Simulation summary

W5S6Se4 [Cm]
functional: PBE+D3(BJ)
cell volume per atom: 18.5 Å^3/atom

C3N3Nb2Ti4 [Pm, No. 6]
functional: PBE
cell volume per atom: 10.4 Å^3/atom

hexagonal-diamond Ge
functional: PBE
cell volume per atom: 23.9 Å^3/atom
observed: Ge (Fd-3m): volume = 22.64 Å³/atom (298 K, diffraction)

InSb-I
functional: LDA
cell volume per atom: 33.7 Å^3/atom
observed: volume = 33.85 Å³/atom (diffraction)

As2Ca3O8 [R-3m, No. 166]
functional: PBE+D3(BJ)
cell volume per atom: 12.8 Å^3/atom

Al5Fe2Ni3 [C2/m, No. 12]
functional: EAM (force field)
cell volume per atom: 13.4 Å^3/atom

Ba3BiN [P63/mmc, No. 194]
functional: PBE
cell volume per atom: 35.5 Å^3/atom

ordered Hf0.5Ti0.5H2 [R-3m, No. 166]
functional: PBE
cell volume per atom: 8.1 Å^3/atom